Simulation summary

According to r²SCAN, Hf2Ni2Zn3 (space group C2/m) has a volume of 14.8 Å³/atom.
At the PET-OMat-S (machine-learned potential) level, FeZn2InN (space group P4/mmm) (remark: not the ground state) shows a volume of 14.5 Å³/atom.
At the PET-OMAD-S (machine-learned potential) level, ZnK2CdF6 (space group P4/mmm) (at 3 GPa) shows a volume of 14.6 Å³/atom.
According to r2SCAN+D3(BJ), elemental selenium (Se) (space group No. 12) (at a pressure of 8 GPa) (remark: doubtful: the k-mesh, or the interpolation on it, may be too coarse) has a volume of 21.1 Å³/atom. Measurements on Se (P21/c) at ambient pressure find a volume of 29.81 Å³/atom (299 K, diffraction).
According to PET-OMAD-S (machine-learned potential), Cs3O4F (space group No. 139) (at a pressure of 4 GPa) has a volume of 20.4 Å³/atom.
At the LDA level, chalcopyrite-type zinc tin antimonide (under biaxial strain of -3% in the (110) plane) shows a volume of 28.9 Å³/atom.
According to PBEsol, CrCo2PdN (space group No. 123) has a volume of 10.7 Å³/atom.
At the HSE06 level, ordered Hg0.5Zn0.5Se (space group No. 26) shows a volume of 26.2 Å³/atom.
According to MS2, CrIr (space group P4/mmm) has a volume of 12.7 Å³/atom.
According to r²SCAN, Cu2CdGeTe4 (space group No. 121) ([001] axis strained uniaxially by +1%) has a volume of 28.7 Å³/atom.
According to r²SCAN, Ba2LuBiO6 (space group No. 123) (P4/mmm site ordering, fraction of unlike pairs = 67%) has a volume of 15.7 Å³/atom.
At the PBEsol level, MnPd11 (space group No. 71) (spin-restricted) shows a volume of 14.2 Å³/atom.